Simulation summary

Zr2In2Si3Te (Pmmn, #59) | r2SCAN+rVV10 | calculated band gap Eg 0.0 eV
Ti3TaC4 (I4/mmm) | r2SCAN | bulk modulus K 284 GPa
Tl2MoO4 (thallous molybdate) (C2, #5) | r2SCAN | shear modulus of elasticity 10 GPa | modulus of elasticity 27 GPa
famatinite Cu3SbS4 (I-42m), (102) surface | r2SCAN | surface energy 0.3 J/m2
calcium gold oxide (CaAu2O2) (I41/amd, #141) | r2SCAN+rVV10 | net magnetic moment μ 0.0 μB/atom
calcium gold nitride (Ca3AuN) (Pm-3m, #221) | r2SCAN | bulk modulus K 60 GPa
Li2Ag8Pb5Mg5S20 (I-4, #82) | r2SCAN | calculated band gap Eg 0.6 eV
lanthanum bismuth gallium oxide (La3Bi2Ga3O12) (Ia-3d, #230) | r2SCAN, harmonic | min ω_opt(Γ) (r2SCAN, < 0 if imaginary) 47 1/cm | maximum Γ-point phonon frequency ω_max (r²SCAN, no non-analytic term correction) 654 1/cm | r2SCAN frequency of the softest cell-doubling mode (imaginary shown as negative) 49 1/cm | wavenumber of the largest imaginary mode at the r²SCAN level (written as negative, 0 if absent) 0 1/cm | highest lattice vibrational frequency from the r2SCAN meta-GGA 654 1/cm | phonon DOS centroid (r2SCAN) 291 1/cm
Cd (elemental cadmium) (R-3m, #166) | r2SCAN+rVV10 | calculated density 8.69 g cm⁻³ | cohesive energy 1.31 eV/atom | DOS(EF) 0.322 per eV per atom [observed: Cd (P63/mmc): cohesive energy = 111.8 kJ/mol (atomization enthalpy at 298 K, not 0 K); Cd (hcp, P63/mmc): density = 8.6 g/cm³ (298 K)]
TiO2 (titanium(IV) oxide) (I4/m, #87) | r2SCAN | volume per atom 11 A^3/atom [observed: TiO2 (P42/mnm): volume = 10.41 Å³/atom (diffraction)]
ZnIn2Se4 (I-4) | HSE06 | calculated band gap Eg 1.9 eV [observed: band gap = 1.82 eV (defect chalcopyrite, photoelectric)]
Sb16IF47 (Cm, #8), spin-restricted | optB86b-vdW | formation energy from the elements -2.3 eV/atom
calcium tantalum oxide (CaTa2O4) (P-6m2, #187) | r2SCAN | volume per atom 13 A^3/atom
intermetallic WCo2Zn (Fm-3m, #225) | r2SCAN | formation energy from the elements 0.0 eV/atom
Nb3Ag (Pm-3n) | r2SCAN | volume per atom 18 A^3/atom
YPd5Ag4 (Cmmm) | r2SCAN | net magnetic moment μ 0.0 μB/atom